Simulation summary

HSE06+D3 run on monoclinic C20H8N2S4 (P21/c, no. 14), external pressure of 2 GPa finished: mean atomic volume = 10.7 Å³ per atom; vs measured: C20H8N2S4 (P21/c) at ambient pressure: volume 11.75 Å³/atom (173 K, diffraction)
DFT-PBEsol run on tetragonal Ir2RhCo4Ni (P4/mmm, no. 123) finished: unit-cell parameter a = 3.639 Å, unit-cell edge length c = 7.034 Å, theoretical density = 13.94 g/cm³, average nearest-neighbor distance ⟨d_NN⟩ = 2.522 Å
r²SCAN+rVV10 run on trigonal VSn2Se6 (P-31m, no. 162) (remark: not the ground state; doubtful) finished: mean atomic volume = 24.4 Å³ per atom
MACE-MPA-0 (machine-learned potential) run on orthorhombic Mg2Cd2S3Se (Pmm2, no. 25) finished: ΔH_f = -1.00 eV/atom
DFT-PBEsol run on monoclinic Pd2NiSi4 (C2/m, no. 12) (remark: doubtful: it relaxed to a cell whose proportions differ from the given one's by over 8%) finished: lowest optical-branch frequency at the BZ center (negative for an imaginary mode) = 62.71 cm^-1
DFT-r2SCAN run on Co3Si2 (R-3m) finished: net magnetization = 0.30 μ_B/atom
DFT-HSE06 run on monoclinic Cu4Si2SeSTe4 (Cm, no. 8) finished: density of electronic states g(E) within roughly 0.4 eV on either side of the Fermi level = 0.148 states/eV per atom
vdW-DF2 run on orthorhombic BaPb3O4 (Cmmm, no. 65) (remark: doubtful) finished: hole eff. mass (directional harmonic avg.) = 0.240 m_0
DFT-HSE06 run on tetragonal Ag2NiGeSe4 (I-4, no. 82), opposite spins on successive (110) layers (remark: doubtful) finished: theoretical band gap E_g = 1.01 eV
rev-vdW-DF2 run on 1T-HfS2 (P-3m1, no. 164) finished: mean atomic volume = 22.0 Å³ per atom
DFT-r2SCAN run on trigonal LiCaLuF6 (P3, no. 143), +1.6% uniaxial strain parallel to [1-100] (remark: doubtful: the differences between the cells may be largely numerical noise or rounding) finished: electron band mass = 0.59 m_0
PET-MAD-S 1.6 (machine-learned potential) run on orthorhombic Zr2Ti4GeAs2 (Amm2, no. 38), biaxial ε_∥ = +1%, (001) plane finished: E_strained − E_unstrained = 2.218 meV atom⁻¹, mean biaxial stress (tension positive) = 2.004 GPa
DFT-HSE06 run on orthorhombic Cd4MgHgBe2Te8 (Imm2, no. 44), applied [001]–[010] shear of +1.2% finished: electron band mass = 0.13 m_0
SOGGA11 run on tetragonal CrPt4Zn (P4/mmm, no. 123) (remark: not the ground state) finished: density of electronic states g(E) within roughly 0.2 eV on either side of the Fermi level = 0.745 states/eV per atom, electron spin polarization in an energy window around E_F = 6.12 %, maximum atom-resolved spin moment = 0.365 μB
r²SCAN+D3(BJ) run on thiourea phase I (CH4N2S) finished: theoretical direct band gap = 3.705 eV
WC run on rhombohedral Mg2InVO6 (R3, no. 146) finished: ΔH_f = -2.40 eV/atom